First-principles data

## La$_2$Co$_2$AlAs (lanthanum cobalt aluminum arsenide) [P4mm]
PET-OMat-S (machine-learned potential) results
heat of formation: -0.59 eV atom⁻¹

## Ga$_5$AlP$_6$ (gallium aluminum phosphide) [P3m1], -0.5% uniaxial strain parallel to [1-100]
GLLB-SC results
reciprocal of the direction-averaged inverse hole effective mass: 0.309 m_e

## InGaAlAs$_3$ (indium gallium aluminum arsenide) [Imm2], using the InGaAlP$_3$ cell parameters
DFT (PBEsol) results
theoretical energy band gap: 1.06 eV

## NaLiBi2O6 [R3], on the lattice of NaLiNb2O6
DFT (PBE) results
theoretical min. direct gap: 1.621 eV

## intermetallic PdAuSn$_8$ [C222], biaxial ε$_∥$ = +3%, (100) plane
PET-OMAD-S (machine-learned potential) results
energy relative to the unstrained structure: 11.55 meV atom⁻¹
half-trace of the in-plane stress tensor (compression negative): 2.379 GPa

## SrSc2ZrO6 [P4/mmm]
r²SCAN+rVV10 results
theoretical energy band gap: 1.71 eV

## IrRhAl2 [P4/mmm]
revTPSS results
heat of formation: -1.02 eV atom⁻¹

## ordered SnS$_{0.5}$Se$_{1.5}$ [P2/m], biaxial ε$_∥$ = +2.4%, (001) plane
PBE+D3(BJ) results
reciprocal of the direction-averaged inverse hole effective mass: 0.493 m_e
energy relative to the unstrained structure: 9.786 meV atom⁻¹
half-trace of the in-plane stress tensor (compression negative): 2.535 GPa

## YGa$_2$Al$_3$N$_6$ (yttrium gallium aluminum nitride) [Cm]
PET-OMat-S (machine-learned potential) results
bulk modulus: 160 GPa

## HfTiGeSi$_3$ [C2], biaxial ε$_∥$ = +2.4%, (001) plane
DFT (PBE) results
unit-cell parameter a: 5.109 Å
b: 8.761 Å
lattice parameter c: 5.072 Å
D$_{calc}$: 6.493 g/cm^3
average nearest-neighbour interatomic distance: 2.625 Å
shortest Ge–X distance (X in the first shell): 2.618 Å

## wurtzite MgTe
r2SCAN meta-GGA results
unit-cell parameter a: 4.573 Å
lattice parameter c: 7.451 Å
D$_{calc}$: 3.739 g/cm^3
average nearest-neighbour interatomic distance: 2.797 Å
experiment: a = 4.54, c = 7.395 Å, density = 3.85 g/cm³ (wurtzite)

## ZnSiN2 [R3m]
TASK results
reciprocal of the direction-averaged inverse hole effective mass: 0.866 m_e